First-principles data

formula, space group, lab value, functional, remark, result
Zr3Ir5, Cmmm, -, r²SCAN, -, D(EF) 0.42 per eV per atom
Hg3AsS4Br, P63mc, "optical gap 2.43 eV (taken as an indirect gap, at room temperature, from a Tauc plot of absorption, on a single crystal)", HSE, -, computed electronic band gap 2.38 eV
Pd2PtAg, Cmmm, -, r²SCAN, -, Im ε_inter at ħω = 0.5 eV 109; Im ε_inter at ħω = 0.75 eV 51; Im ε_inter at ħω = 1 eV 32; Im ε_inter at ħω = 1.25 eV 22; Im ε_inter at ħω = 1.5 eV 19; Im ε_inter at ħω = 2 eV 14
La3Sb2O, Pnma, -, r²SCAN+rVV10, -, average volume per atom 29.5 A^3/atom
EuPdTeO6, P312, -, r²SCAN, -, real part ε1 of the complex permittivity for 633 nm light 5.2; imaginary permittivity ε″ at 633 nm 0.18
Sr5In9, R-3m, -, r²SCAN, -, hyperbolic bandwidth 0.00 eV; avg. Im ε_inter for λ from 800 to 2500 nm 42
PdCu5Au4, P4/mmm, -, r²SCAN, -, Im ε_inter at ħω = 0.5 eV 75; Im ε_inter at ħω = 0.75 eV 26; Im ε_inter at ħω = 1 eV 16; Im ε_inter at ħω = 1.25 eV 10; Im ε_inter at ħω = 1.5 eV 10; Im ε_inter at ħω = 2 eV 9.6
Cr2(NH3)6(NH2)3I3, P63/mmc, -, r²SCAN+rVV10 shifted to the HSE06 gap, -, lowest photon energy with direct absorption coefficient α_dir ≥ 1 μm⁻¹ 4.91 eV; computed energy difference ΔE (absorption onset minus band gap) 0.14 eV; lowest photon energy with direct absorption coefficient α_dir ≥ 10 μm⁻¹ 5.33 eV; absorption coefficient at 589 nm from direct transitions 0.00 per μm; maximum theoretical PV efficiency for a 0.5-micrometer-thick absorber (direct absorption only) 0.0 %
CuPt4Se8, F-43m, -, r²SCAN, -, occupation n_3d per Cu atom 9.7; normalized first moment of the occupied Cu 3d projected density of states about EF -2.89 eV; occupation n_5d per Pt atom 8.5; normalized first moment of the occupied Pt 5d projected density of states about EF -4.68 eV; occupation n_4p per Se atom 4.4; normalized first moment of the occupied Se 4p projected density of states about EF -4.37 eV
Fr2CO3·3H2O, P2/c, -, r²SCAN, -, average volume per atom 13.6 A^3/atom
Na3Li3MgCl8, R-3m, -, r²SCAN, -, NN Mg–Cl separation 2.51 Å; NN Li–Cl separation 2.60 Å; NN Na–Cl separation 2.76 Å
Fe6CN, R-3, -, r²SCAN, -, heat of formation 0.09 eV atom⁻¹
Hf2Ga5, P4/mbm, -, r²SCAN, -, unscreened Drude plasma frequency ħω_p 3.18 eV; minimum unscreened plasma energy over polarizations 2.60 eV; lowest plasmon energy ħω_pl 15.93 eV; localized surface plasmon resonance quality factor −ε1/ε2 at 633 nm 0.07; total solar absorptance of an opaque surface 40 %; luminous transmittance of a 10 nm thick film 19 %
Ca3Pd4Bi8, Pbam, -, r²SCAN+rVV10, -, D(EF) 0.37 per eV per atom
Ni5Ga3, Pbam, -, r²SCAN, -, hyperbolic bandwidth 0.00 eV; avg. Im ε_inter for λ from 800 to 2500 nm 56
ZrO(SO4), Pnma, -, r²SCAN, -, hole effective mass along [010] 0.64 m_0
Ca2CoCuN, P4/mmm, -, r²SCAN, -, hyperbolic bandwidth 0.00 eV; avg. Im ε_inter for λ from 800 to 2500 nm 18
Sr2Zr3O8, C2/m, -, r²SCAN, -, elastic stiffness constant C11 156 GPa; elastic stiffness constant C12 58.7 GPa; elastic stiffness constant C13 77.1 GPa; elastic stiffness constant C22 233 GPa; elastic stiffness constant C23 105 GPa; elastic stiffness constant C33 201 GPa
ScGa2Sn, P4/mmm, -, r²SCAN, -, reflectance (λ = 450 nm) 63 %; reflectance (λ = 550 nm) 71 %; reflectance (λ = 633 nm) 70 %; reflectance (λ = 650 nm) 70 %
Mg9InBi2, P4/mmm, -, r²SCAN, -, D(EF) 0.33 per eV per atom
K3Y3TeS8, R-3m, -, r²SCAN+rVV10 shifted to the HSE06 gap, -, computed energy difference ΔE (absorption onset minus band gap) 0.17 eV; lowest photon energy with direct absorption coefficient α_dir ≥ 10 μm⁻¹ 2.71 eV; absorption coefficient at 589 nm from direct transitions 0.00 per μm; maximum theoretical PV efficiency for a 0.5-micrometer-thick absorber (direct absorption only) 9.1 %
SrIr2Si2, Fddd, -, r²SCAN, -, DOS at EF with SOC 0.23 per eV per atom
Rb3LaPm2Te6, C2/m, -, HSE, 4f levels left out, computed electronic band gap 2.02 eV
Ca3Mg2Ni2As4, P-3m1, -, r²SCAN, -, average spin moment ms per Ni site including the moments it induces 0.34 μ_B